Simulation summary

## beta-InSe, -1% biaxial strain in the (0001) plane
r²SCAN+D3(BJ) results
calculated smallest direct gap: 1.063 eV
experiment: InSe (P63/mmc): band gap 1.34 eV (as the energy of the lowest free exciton, at 17 K, by optical absorption, on a single crystal)

## AuTlI4 (space group C2/m)
HSE06 results
calculated smallest direct gap: 1.751 eV
median energy of the optical transitions: 5.488 eV

## SiSn (space group I-4), +1.6% biaxial strain in the (001) plane, other dimensions held
BEEF-vdW results
calculated smallest direct gap: 0.189 eV

## Cs3Na3Bi2 (space group P3m1)
HSE06 results
calculated smallest direct gap: 0.205 eV

## Hg2GeTe4 (space group I-42m)
GW (G0W0 from r²SCAN) results
calculated smallest direct gap: 1.237 eV
median energy of the optical transitions: 3.799 eV
experiment: Hg2GeTe4 (I-4): band gap 0.4 eV (polycrystal, Goldsmid-Sharp estimate from the measured Seebeck maximum)

## Cd2Mg5S4Se3 (space group R3m)
r²SCAN results
calculated smallest direct gap: 1.885 eV

## Al2SiO5 (space group Cmcm)
HISS results
calculated smallest direct gap: 9.068 eV
hole mass (harmonic mean over directions): 1.843 m_e
shear modulus (Hill average): 135.1 GPa
Young's modulus (Hill average): 344.0 GPa
Poisson's ratio (Hill average): 0.273
longitudinal speed of sound in a polycrystal: 10.79 km/s
experiment: Al2SiO5 (Pnma): band gap 9.1 eV (single crystal, XPS valence edge plus core-level electron energy loss onset); Al2SiO5 (andalusite, Pnnm): longitudinal speed of sound 9.763 km/s (single crystal, Voigt average of single-crystal stiffnesses, Brillouin scattering); Al2SiO5 (sillimanite, Pnma): shear modulus 92.86 GPa (single crystal, isotropic average), Young's modulus 235.9 GPa, Poisson's ratio 0.2705 (single crystal, isotropic average)

## InB3N2As2 (space group Pmm2)
TM results
calculated smallest direct gap: 0.302 eV

## Pb2Zn3S5 (space group R3m)
TASK results
calculated smallest direct gap: 2.135 eV

## C18H4Cl4As4S4 (space group P-1)
HSE06+D3(BJ) results
calculated smallest direct gap: 1.607 eV

## CH4N2Se (space group Pnma), on the lattice of CH4N2S
HSE06+D3 results
calculated smallest direct gap: 4.062 eV

## PbGe2SeTe2 (space group I4/mmm)
HSE06 results
calculated smallest direct gap: 0.842 eV

## HgN6 (space group P2_1/c), -0.75% biaxial strain in the (100) plane
HSE06+D3(BJ) results
calculated smallest direct gap: 3.769 eV

## BaBiPO6 (space group P312)
mTASK results
calculated smallest direct gap: 2.559 eV

## Au2I4BrCl (space group Pm), on the lattice of Cu2I4BrCl
PBEsol+D3 results
calculated smallest direct gap: 0.640 eV

## InGaSSe, two-dimensional (2D) nanosheet, -0.75% biaxial strain in its plane
WC results
calculated smallest direct gap: 2.290 eV

## Hf3TiO8 (space group Cmmm), on the lattice of Hf3ZrO8
evGW0@r²SCAN results
calculated smallest direct gap: 3.492 eV

## Zn3Se2Te (space group I-4m2)
HSE06 results
calculated smallest direct gap: 2.022 eV
median energy of the optical transitions: 6.157 eV

## Na2ScBiSe2S2 (space group P2/m)
LC-ωPBE results
calculated smallest direct gap: 7.042 eV
median energy of the optical transitions: 10.09 eV

## Pb8Se5STe2 (space group F222)
r²SCAN0 results
calculated smallest direct gap: 1.470 eV

## LaY2O4I (space group P4/mmm)
evGW@r²SCAN results
calculated smallest direct gap: 3.501 eV

## Ag2ZnGeSe2Te2 (space group C2)
HSE12 results
calculated smallest direct gap: 0.859 eV

## InCuTiCl6 (space group P312), +1.5% biaxial strain in the (0001) plane
HSE06 results
calculated smallest direct gap: 1.604 eV

## FrAgCu2S2 (space group C2/m)
DSH results
calculated smallest direct gap: 3.921 eV

## HfSn2S3Se3 (space group R3)
TASK results
calculated smallest direct gap: 1.531 eV

## In2Ga2B4AsP7 (space group P1), P1 order with 17% unlike pairs
HSE06 results
remark: doubtful: a label or description may not fit the structure that was computed
calculated smallest direct gap: 1.015 eV
energy relative to the P1 order with 32% unlike pairs: 5.605 meV/atom

## Sc2CuAgO4 (space group P-6m2)
evGW0@r²SCAN results
calculated smallest direct gap: 3.540 eV

## rock-salt CaO (space group Fm-3m), +2.4% uniaxial strain along [110], other dimensions held
HSE06 results
calculated smallest direct gap: 5.666 eV
energy relative to the unstrained cell: 5.272 meV/atom
uniaxial stress, positive in tension: 4.982 GPa
experiment: unstrained CaO (NaCl structure, Fm-3m): smallest direct gap 6.88 eV (2 K, at X)

## MgZn4Se4Te (space group R3m)
PBEsol results
calculated smallest direct gap: 0.265 eV

## C6H10Cl4N4Pt (space group P-1)
HISS results
calculated smallest direct gap: 4.859 eV

## Ca4N2BrI (space group R-3m)
HSE06 results
calculated smallest direct gap: 3.515 eV

## tetragonal CsPbBr3, -1% uniaxial strain along [100]
TASK results
calculated smallest direct gap: 3.180 eV